Q: What does LDA+SOC give for the (111) surface of RhIn2 [Fm-3m] (7.2 Å film)?
A: The WF is 4.46 eV.

Task: estimate the HSE12+SOC result for the (11-20) surface of LaAg2Zn [R-3m] (9.1 Å film).
Answer: WF 3.55 eV

Q: What does DFT (r2SCAN) give for the (010) surface of CoCu5Al4 [C2/m] (5.9 Å film)?
A: The WF is 4.66 eV.

Task: estimate the DFT-PBEsol result for the (100) surface of BaFeRhAs2 [I-4m2] (4.0 Å film).
Answer: WF 4.41 eV

Q: What does DFT-PBEsol give for a CoGa2Al6(110) slab [Immm, #71] (film thickness 13.5 Å)?
A: The WF is 4.23 eV.

Task: estimate the DFT-PBEsol result for a RhCo(001) slab [C2/m, #12] (film thickness 4.3 Å).
Answer: WF 4.93 eV

Task: estimate the r2SCAN+SOC result for a Pt8Al(100) slab [I4/mmm, #139] (film thickness 16.5 Å).
Answer: WF 5.15 eV

Q: What does HISS give for the (010) surface of HfCo6Ga5 [Cmmm] (6.1 Å film) (remark: doubtful)?
A: The WF is 4.52 eV.

Q: What does DFT-PBEsol give for a Ta5W4Zn(101) slab [P4/mmm, #123] (film thickness 9.5 Å)?
A: The WF is 4.05 eV.

Task: estimate the DFT (r2SCAN) result for a rock-salt InSe(001) slab (film thickness 14.5 Å).
Answer: WF 4.26 eV
Experimentally, InSe (R3m) has a work function of 4.5 eV ((001) face, XPS secondary-electron cutoff).

Task: estimate the DFT (LDA) result for a MoCr(010) slab [Cmmm, #65] (film thickness 8.5 Å).
Answer: WF 4.55 eV

Task: estimate the vdW-DF-C09 result for a (001)-oriented film of Sr3AgIn (approximately 11 Å in thickness, {110}-oriented in the parent tetragonal frame, gallium in place of the outermost indium).
Answer: WF 1.88 eV

Q: What does DFT-PBEsol give for the (100) surface of La3Ni2Ge2 [Immm] (10.6 Å film)?
A: The WF is 3.26 eV.

Task: estimate the MS-B86bl result for a Pd5Te(010) slab [C2/m, #12] (film thickness 7.9 Å).
Answer: WF 4.26 eV

Q: What does DFT (r2SCAN) give for the (110) surface of MoNi2Al [P4/mmm] (7.6 Å film)?
A: The WF is 4.53 eV.

Task: estimate the hybrid DFT (HSE06) result for a CoAu3Cu2Sn6(100) slab [C2/m, #12] (film thickness 6.5 Å).
Answer: WF 4.63 eV

Task: estimate the DFT-PBEsol result for a SrCuO2(100) slab [Cmcm, #63] (film thickness 8.9 Å).
Answer: WF 2.62 eV

Q: What does TM give for an Ir2ZnGa(110) slab [P4/mmm, #123] (film thickness 6.4 Å)?
A: The WF is 4.96 eV.

Task: estimate the hybrid DFT (HSE06) result for a (100)-oriented film of YInGaN3 (~11 Å thick, indexed on the ordered crystal's axes, outermost N replaced by As).
Answer: WF 5.34 eV

Task: estimate the LDA+U result for the (10-10) surface of DyAgSn [P63mc] (4.1 Å film).
Answer: WF 4.39 eV

Q: What does hybrid DFT (HSE06) give for a ScZr2N3(10-10) slab [P-3m1, #164] (film thickness 11.1 Å)?
A: The WF is 4.05 eV.

Q: What does r2SCAN+rVV10 give for the (001) surface of PdNi2P [Cmcm] (6.5 Å film)?
A: The WF is 4.06 eV.

Q: What does optB88-vdW give for a PtAl4Si(10-10) slab [R-3m, #166] (film thickness 4.9 Å)?
A: The WF is 4.44 eV.

Task: estimate the DFT (LDA) result for a MnAlSi(001) slab [P4/nmm, #129] (film thickness 17.1 Å).
Answer: WF 4.77 eV

Task: estimate the vdW-DF-cx result for a MgSc2In(110) slab [Pmmm, #47] (film thickness 5.2 Å).
Answer: WF 3.26 eV

Task: estimate the DFT (LDA) result for the (110) surface of Ti2In3 [P4/m] (9.5 Å film).
Answer: WF 4.15 eV

Task: estimate the r2SCAN+D3(BJ) result for a CaNbB4(11-20) slab [P6/mmm, #191] (film thickness 7.7 Å).
Answer: WF 3.48 eV

Q: What does DFT (r2SCAN) give for a PdAuAgIn(100) slab [I-4m2, #119] (film thickness 4.2 Å)?
A: The WF is 4.43 eV.

Q: What does rev-vdW-DF2 give for a BaCuSe2(001) slab [P4/nmm, #129] (film thickness 9.4 Å)?
A: The WF is 4.88 eV.

Task: estimate the DFT-PBEsol result for an Y8Zn2In(110) slab [C2/m, #12] (film thickness 14.4 Å).
Answer: WF 2.96 eV

Q: What does DFT (LDA) give for the (10-10) surface of NiCu5 [P-3m1] (6.5 Å film)?
A: The WF is 4.76 eV.

Task: estimate the SOGGA result for a (010) film of ScZrZn2 (about 14 Å thick ({110} on the underlying cubic axes)).
Answer: WF 3.97 eV